When Ti2NiB2 (P4/mbm, #127) is calculated with r2SCAN, the density of states within about 0.4 eV of the Fermi energy is 0.553 states/eV per atom.
We ran r2SCAN on a silver atom occupying a platinum lattice site in MgPt2In (P4/mmm, #123) (1/16 substitution) and found that its density of states within about 0.4 eV of the Fermi energy is 0.323 states/eV per atom.
When neutral antisite silicon on the niobium sublattice in TiSiNbGe3 (C2, #5) (36-site supercell) is calculated with r2SCAN+D3(BJ)-ATM, the density of states within about 0.4 eV of the Fermi energy is 0.353 states/eV per atom.
We ran optPBE-vdW on an yttrium atom occupying a barium lattice site in cubic perovskite BaNbO3 (Pm-3m, #221) (1/8 substitution) (remark: doubtful) and found that its density of states within about 0.4 eV of the Fermi energy is 0.309 states/eV per atom.
When cobalt (Fm-3m, #225) is calculated with BLYP, the density of states within about 0.4 eV of the Fermi energy is 1.146 states/eV per atom, the spin polarisation near the Fermi level is -63.88 % and the maximum local spin moment is 1.624 μB. When Co (cubic close-packed (fcc), nanocrystalline, Fm-3m) is measured, the ordered moment is 1.8 μB (film, 21.6 nm, for Co, 300 K, SQUID magnetometry).
When a tantalum atom occupying a strontium lattice site (17-fold site) in Sr3Zn11 (Immm, #71) (Ta doping level: 11.1%) is calculated with PBEsol, the density of states within about 0.4 eV of the Fermi energy is 0.419 states/eV per atom.
We ran r2SCAN on a sulfur atom occupying an oxygen lattice site in Ba3Ta4O12 (Im-3m, #229) (S doping level: 4.17%) and found that its density of states within about 0.4 eV of the Fermi energy is 0.186 states/eV per atom.
When a neutral S interstitial in HfTaSSe3 (P3m1) (24-atom cell) is calculated with r2SCAN (remark: doubtful: the average over energy may be far from the value at the Fermi level itself, and can even change the other way), the density of states within about 0.4 eV of the Fermi energy is 0.222 states/eV per atom.
When a neutral Te vacancy (site 2 of 7) in HfZr3SeTe7 (Pm) (24-atom cell) is calculated with rVV10, the density of states within about 0.4 eV of the Fermi energy is 0.521 states/eV per atom.
When Ca5AuZn4 (P4/mmm, #123) is calculated with LDA, the density of states within about 0.4 eV of the Fermi energy is 0.677 states/eV per atom.
When an antimony atom occupying a silicon lattice site in CaCu6Si2 (P4/mmm, #123) (1/8 substitution) is calculated with r2SCAN, the density of states within about 0.4 eV of the Fermi energy is 0.274 states/eV per atom.
When famatinite Cu3SbS4 (I-42m, #121) is calculated with LDA, the density of states within about 0.4 eV of the Fermi energy is 0.295 states/eV per atom.
When neutral hydrogen in an interstitial position in Sc3Zn2Ga (P4/mmm, #123) (24-site supercell) is calculated with BEEF-vdW, the density of states within about 0.4 eV of the Fermi energy is 0.689 states/eV per atom.
When N substituting for C (site 6 of 8) in Si3C4 (Imm2) (12.5% N) is calculated with HSE06, the density of states within about 0.4 eV of the Fermi energy is 0.038 states/eV per atom.
We ran r2SCAN+D3(BJ) on an oxygen atom occupying a sulfur lattice site (site 2 of 3) in Sc6SeS5 (C2/m, #12) (1/20 substitution) and found that its density of states within about 0.4 eV of the Fermi energy is 0.510 states/eV per atom.
We ran LDA on an aluminum atom occupying a platinum lattice site (site 2 of 2) in RhPt4Cu7 (P-3m1, #164) (Al doping level: 6.25%) and found that its density of states within about 0.4 eV of the Fermi energy is 0.537 states/eV per atom.